DFT results

r2SCAN gives Zr2Y2O7 (No. 12) (remark: without LO-TO splitting) a highest-frequency Γ mode without LO–TO splitting of 833 1/cm.

HISS gives Ta2Si (No. 164) (-2% biaxial strain in the (10-10) plane) (remark: without LO-TO splitting) a highest-frequency Γ mode without LO–TO splitting of 460 1/cm.

r2SCAN+SOC predicts that ZrTaFe2 (P4/mmm) has a net magnetic moment μ of 0.3 μB per atom.

r2SCAN gives Mg3HgS3Te (Pmm2) a volumetric mass density of 4.014 g/cm^3, an average nearest-neighbour interatomic distance of 2.519 Å, an a-axis length of 4.221 Å, a unit-cell parameter b of 4.229 Å, a unit cell dimension c of 11.53 Å and an average of the 4 shortest interatomic distances from the Mg site of 2.521 Å.

PBEsol gives In7Sb2 (No. 162) (remark: without LO-TO splitting) a highest-frequency Γ mode without LO–TO splitting of 99 1/cm.

MACE-MPA-0 (machine-learned potential) gives ZrCu2Sn2 (I4/mmm) a min. optical phonon freq. at Γ (imag. as negative) of -38.07 1/cm.

RS-DDH gives Ca2SrBaAs2O (No. 107) (on the lattice of BaSrCa2Sb2O) a computed minimum direct band gap of 1.801 eV.

r2SCAN predicts that Mg5SSe4 (Immm) has a volume per atom of 20 Å3/atom.

Experimentally, Ni0.5Pt0.5 (alloy, Fm-3m) has a saturation moment per atom of 0.22 μB (average moment per atom). rSCAN predicts that CuAu-type PtNi has a net magnetic moment μ of 0.6 μB per atom.

SOGGA gives In5P2As2Sb (I-4m2) an enthalpy of formation of -0.1 eV/atom.

HSE06 gives CuIn2 (No. 15) a computed band gap of 0.0 eV.

HSE06 gives ZrRuCoGa (F-43m) a polycrystalline P-wave velocity of 6.200 km s⁻¹, an isotropic aggregate VS of 3.538 km s⁻¹ and an elastic Debye temperature θD of 481.3 K.

r2SCAN+rVV10 predicts that In2N (No. 166) has a density of electronic states g(E) within roughly 0.2 eV on either side of the Fermi level of 0.240 states/eV per atom.

r2SCAN gives Ir3WTi4 (No. 139) an enthalpy of formation of -0.8 eV/atom.

PBEsol predicts that Au4LiY (No. 160) has a volume per atom of 18 Å3/atom.

TM gives Ti4ZrN4 (I4/m) (remark: doubtful: it includes the strain energy of another functional's geometry) an enthalpy of formation of -1.7 eV/atom.

r2SCAN predicts that BiRb2CsF6 (No. 146) has an a-axis length of 6.866 Å, a unit cell dimension c of 16.81 Å, a volumetric mass density of 4.551 g/cm^3, an average nearest-neighbour interatomic distance of 2.441 Å and a mean separation ⟨d⟩ between rubidium and its 6 closest neighbors of 2.811 Å.

HSE06 gives Al3BN3P (No. 156) a computed minimum direct band gap of 2.426 eV.

Experiment gives ZnGaInO4 (amorphous) a density of 5.9 g/cm³ (film, X-ray reflectivity). r2SCAN predicts that ZnGaInO4 (No. 160) (-1% biaxial strain in the (11-20) plane) has an a-axis length of 3.303 Å, a unit cell dimension c of 25.55 Å, a volumetric mass density of 6.411 g/cm^3, an average nearest-neighbour interatomic distance of 1.975 Å, a minimum distance from In to its nearest neighbors of 2.174 Å and a largest In–ligand distance in the first coordination shell of 2.198 Å.

HSE06+D3 predicts that YHBrI (No. 186) (at 3 GPa) has a volume per atom of 22 Å3/atom.

HISS predicts that NaLi7O4 (Imm2) has a mh* (harmonic average over directions) of 1.709 m0 and a Γ-point frequency of the computational cell's topmost phonon branch of 694.0 1/cm.

PET-OMAD-S (machine-learned potential) gives CuSiBiS (No. 160) a volume per atom of 22 Å3/atom.

r2SCAN+SOC gives RuTi5 (No. 65) (+3% uniaxial strain along [100], other dimensions held) a density of electronic states g(E) within roughly 0.2 eV on either side of the Fermi level of 1.144 states/eV per atom, an elastic strain energy of 10.01 meV atom⁻¹ and a uniaxial stress σ (positive in tension) of 6.507 GPa.

LDA predicts that Sr3GaO (Pm-3m) (remark: without LO-TO splitting) has a highest-frequency Γ mode without LO–TO splitting of 275 1/cm.